{"formula": "trigonal ordered Rb0.5Na2.5As", "sg": "#164", "xc": "r²SCAN+rVV10", "volumetric mass density [g cm⁻³]": 2.69, "energy above the lowest-energy combination of other phases [meV per atom]": 5, "cohesive energy E_c [eV per atom]": 2.10}
{"formula": "NaTlF4", "sg": "P3", "xc": "r2SCAN", "volume [A^3/atom]": 11.9}
{"formula": "hexagonal La5CoGe3", "sg": "#193", "xc": "r2SCAN", "magnetic moment [μ_B/atom]": 0.00}
{"formula": "hexagonal EuAlSi", "sg": "#187", "xc": "r2SCAN", "magnetic moment [μ_B/atom]": 0.00}
{"formula": "monoclinic BiMnO3", "sg": "#15", "expt.": "saturation moment per atom 0.784 μB (monoclinic distorted perovskite, magnetization); BiMnO3 (monoclinic perovskite, C2): ordered moment 3.2 μB (for Mn, 20 K, neutron powder diffraction)", "xc": "r²SCAN+U", "largest site-resolved magnetic moment [Bohr magnetons]": 3.42, "volume magnetization μ_0M [T]": 0.75, "energetic preference for ferromagnetism over the lowest-lying alternative ordering [meV per magnetic atom]": 29}
{"formula": "monoclinic K3BAs2", "sg": "#15", "xc": "r²SCAN+rVV10", "volume [A^3/atom]": 30.3}
{"formula": "orthorhombic Ba2SbCl3", "sg": "#62", "xc": "HSEsol", "computed direct gap E_g^dir [eV]": 1.47, "computed band gap including spin-orbit coupling [eV]": 1.41, "volumetric mass density [g cm⁻³]": 4.61, "energy above the lowest-energy combination of other phases [meV per atom]": 108}
{"formula": "orthorhombic CoF3", "sg": "#55", "expt.": "CoF3 (R-3c): Néel temperature 460 K", "xc": "r²SCAN+U fit to orders, Monte Carlo", "T_N from exchange constants fitted to spin-configuration energies [K]": 532}
{"formula": "rhombohedral La2MgCoO6", "sg": "#148", "case": "double counting: following, kelvin: 600", "xc": "PBEsol+DMFT at 600 K, paramagnetic", "max. long-lived local moment m_z (DMFT, PM phase) [Bohr magnetons]": 1.0, "maximum root-mean-square z component of the instantaneous local moment in DMFT [Bohr magnetons]": 1.54}
{"formula": "rhombohedral CoAl3O6", "sg": "#146", "xc": "r²SCAN+U", "volume [A^3/atom]": 8.5}
{"formula": "tetragonal LaTeBr", "sg": "#129", "xc": "r²SCAN+D4", "remark": "the crystal is unstable", "reaction energy for loss of bromine as a solid [eV per atom]": 2.47}
{"formula": "orthorhombic BaMgF4", "sg": "#63", "expt.": "BaMgF4 (Cmc21): optical gap 9.5 eV (absorption onset from transmission and excitation spectra)", "xc": "HSE06", "computed direct gap E_g^dir [eV]": 9.41}
{"formula": "rhombohedral Li7N2Br", "sg": "#166", "xc": "r2SCAN", "electronic contribution to the dielectric constant from r2SCAN": 4.38}
{"formula": "hexagonal RbTaF6", "sg": "#194", "xc": "PBE", "magnetic moment [μ_B/atom]": 0.00}
{"formula": "monoclinic SrLa3MgNiO8", "sg": "#8", "xc": "r²SCAN+U", "volume [A^3/atom]": 13.2}
{"formula": "rhombohedral CsAu3Tl2P2", "sg": "#166", "xc": "r²SCAN+rVV10", "B_0 [GPa]": 35}
{"formula": "tetragonal LiFeO2", "sg": "#122", "case": "transition: Néel", "expt.": "LiFeO2 (tetragonal, I41/amd): Néel temperature 315 K (approximate)", "xc": "r²SCAN+U fit to orders, Monte Carlo", "T_N from exchange constants fitted to spin-configuration energies [K]": 690}
{"formula": "KNaHgTe2", "sg": "P2/m", "xc": "HSE06", "computed energy gap [eV]": 1.26}
{"formula": "trigonal MgSiF6", "sg": "#149", "xc": "r2SCAN", "computed energy gap [eV]": 8.98}
{"formula": "α-NaOH", "sg": "Cmcm", "case": "compare: structure", "xc": "LDA", "computed Kohn–Sham gap in the local-density approximation (LDA) [eV]": 3.16}
{"formula": "monoclinic InC2O4Br3", "sg": "#12", "xc": "r²SCAN+rVV10", "magnetic moment [μ_B/atom]": 0.00}
{"formula": "ScCo2Ge2", "sg": "I4/mmm", "xc": "r2SCAN", "magnetic moment [μ_B/atom]": 0.00}
{"formula": "chalcopyrite BeGeAs2", "xc": "HSE06", "magnetic moment [μ_B/atom]": 0.00}
{"formula": "alpha-AlF3", "sg": "R-3c", "expt.": "bulk modulus 53.06 GPa (powder, 295 K, diamond-anvil X-ray diffraction)", "xc": "PBE", "B_0 [GPa]": 37}